Simulation summary

Q: What does DFT-PBEsol give for ScNi2P2 (space group P-3m1)?
A: The density of states within about 0.2 eV of the Fermi energy is 0.776 states/eV per atom, the isotropic shear modulus μ (Hill approximation) is 57.92 GPa, the modulus of elasticity (Hill average) is 153.2 GPa, the elastic stiffness c11 is 219.4 GPa, the elastic stiffness c12 is 94.63 GPa and the elastic stiffness c13 is 115.3 GPa.

Q: What does DFT-r2SCAN give for ordered ScAl$_{0.5}$Ga$_{0.5}$ (space group P4/mmm, #123) (at the lattice parameters of Sc$_2$ZnGa)?
A: The density of states within about 0.2 eV of the Fermi energy is 0.380 states/eV per atom, the mean carrier speed at the Fermi energy is 4.266 10⁵ m/s, the polarization-averaged intraband plasma energy is 3.710 eV, the Drude plasma frequency for light polarized in the basal plane is 3.693 eV, the ω$_p$ ∥ c is 3.746 eV and the directionally averaged resistivity–mean free path product is 19.34 10⁻¹⁶ Ω m².

Task: estimate the DFT (LDA) result for Hg2Zn3S5 (space group R3m).
Answer: orientationally averaged effective hole mass (harmonic average) 0.221 m_0, isotropic shear modulus μ (Hill approximation) 25.44 GPa, modulus of elasticity (Hill average) 68.58 GPa, elastic stiffness c11 104.3 GPa and elastic stiffness c12 57.12 GPa

Q: What does DFT-r2SCAN give for BaYSe2F (space group P4/mmm)?
A: The heat of formation is -2.9 eV/atom.

Q: What does r2SCAN+D3(BJ) give for WSeCl4 (space group P-1)?
A: The heat of formation is -1.0 eV/atom.

Task: estimate the r2SCAN+D4 result for AgGaSe$_4$Zn$_2$ (space group I$\bar{4}$2m, #121) ([110] axis strained uniaxially by +2.4%).
Answer: volume per atom 24 A^3/atom

Task: estimate the DFT-PBEsol result for Cd3Zn3SeTe5 (space group P3m1) (remark: without LO-TO splitting).
Answer: highest optical phonon frequency at Γ 216 cm⁻¹

Q: What does DFT-HSE06 give for O$_9$Sr$_3$W$_2$ (space group R$\bar{3}$m, #166) (at the lattice parameters of Ba$_3$W$_2$O$_9$)?
A: The average distance from each atom to its closest neighbor is 2.092 Å and the average nearest-neighbor distance at the 12-coordinate Sr site is 2.884 Å.

Task: estimate the PET-OMAD-S (machine-learned potential) result for Al$_2$GaN$_6$Sc$_3$ (space group P$\bar{3}$m1, #164).
Answer: elastic stiffness c44 107.1 GPa, VRH Poisson's ratio 0.258, polycrystalline longitudinal elastic wave velocity v$_l$ 9.079 km s⁻¹, v$_t$ (polycrystal) 5.185 km s⁻¹ and elastic-constant Debye temperature T$_D$ 798.5 K

Q: What does DFT-r2SCAN give for Ag$_3$Au (space group I4/mmm, #139) (-2% (001) biaxial strain) (remark: without LO-TO splitting)?
A: The highest optical phonon frequency at Γ is 158 cm⁻¹.

Q: What does optB88-vdW give for Ba$_2$CuZn (space group R3m, #160) (pressurized to 4.5 GPa)?
A: The density of states within about 0.2 eV of the Fermi energy is 0.856 states/eV per atom and the mean carrier speed at the Fermi energy is 3.561 10⁵ m/s.

Q: What does DFT-r2SCAN give for YAuCu (space group I4mm)?
A: The density ρ is 10.03 g cm⁻³, the average distance from each atom to its closest neighbor is 2.905 Å, the a-axis lattice constant is 3.619 Å, the cell parameter along the c axis is 8.834 Å and the average nearest-neighbor distance at the 14-coordinate Au site is 3.139 Å.

Task: estimate the DFT-r2SCAN result for K$_3$Lu$_2$Te$_6$Y (space group C2/m, #12).
Answer: average distance from Lu to its 6 nearest neighbors 3.056 Å and average distance from Y to its 6 nearest neighbors 3.101 Å

Q: What does DFT-HSE06 give for GaNaSSe (space group I2$_1$2$_1$2$_1$, #24)?
A: The calculated band gap E$_g$ is 3.3 eV.

Q: What does DFT-HSE06 give for Cs3RbPd2H8 (space group P-4)?
A: The calculated band gap E$_g$ is 4.2 eV.

Task: estimate the r2SCAN+D3(BJ)-ATM result for CsIrSe2 (space group P-3m1, No. 164) (on the lattice of CsIrS2).
Answer: calculated band gap E$_g$ 1.2 eV

Q: What does PET-MAD-S 1.6 (machine-learned potential) give for Hf$_2$MoPd (space group P4/mmm, #123)?
A: The volume per atom is 18 A^3/atom.

Q: What does DFT-PBEsol give for Al$_3$GeO$_8$Sc (space group Cm, #8) (remark: doubtful: the cell and its end members may not have kept one structure)?
A: The mixing energy relative to Al$_4$GeO$_8$ and Sc$_4$GeO$_8$ in the C2/m structure is 11.60 meV atom⁻¹.

Task: estimate the SevenNet-l3i5 (machine-learned potential) result for BBr$_2$Cd$_2$O$_3$Rb (space group R32, #155).
Answer: volume per atom 29 A^3/atom

Task: estimate the DFT-HSE06 result for CuS$_4$SbTl$_2$ (space group I$\bar{4}$2m, #121) (remark: without LO-TO splitting).
Answer: highest optical phonon frequency at Γ 348 cm⁻¹

Task: estimate the DFT-HSE06 result for Be3Mg3S5Te (space group P3m1).
Answer: electron effective mass 0.60 m_0

When unstrained W (Im-3m) is measured, the volume is 15.85 Å³/atom (298 K, diffraction).
Task: estimate the OFR2 result for alpha-W ([110] axis strained uniaxially by +2.25%).
Answer: volume per atom 16 A^3/atom

Q: What does SG4 give for AgMgSr$_2$ (space group P4/mmm, #123) (remark: without LO-TO splitting)?
A: The highest optical phonon frequency at Γ is 163 cm⁻¹.

Q: What does DFT-PBEsol give for CaRuSi$_2$Zn (space group I$\bar{4}$m2, #119)?
A: The volume per atom is 17 A^3/atom.